formula; symmetry; theory; result; measured
LiClO4; F-43m; HSE; mean atomic volume 19 Å³ per atom; LiClO4 (Pnma): volume 11.91 Å³/atom (173 K, diffraction)
Sc4Pt7Ga6; Im-3m, no. 229; PBEsol, quasi-harmonic to first order; "average linear thermal expansion coefficient at 300 K (PBEsol) 10.2 ppm/K; PBEsol mean coefficient of linear thermal expansion (CLTE) between 300 and 1000 K 10.7 ppm/K; average Grüneisen parameter at 300 K (PBEsol) 2.00"; -